Calculated properties

[r2SCAN+rVV10] TlTiF5 in Pnma: volume per atom = 15.7 Å3/atom
[r2SCAN+rVV10] AuInMoS4 in Pca21: volume per atom = 20.9 Å3/atom
[r2SCAN] cubic K2SiF6 in Fm-3m: volume per atom = 14.4 Å3/atom [observed: volume = 14.99 Å³/atom (diffraction)]
[r2SCAN] HoRh3B2 in P6/mmm: volume per atom = 13.0 Å3/atom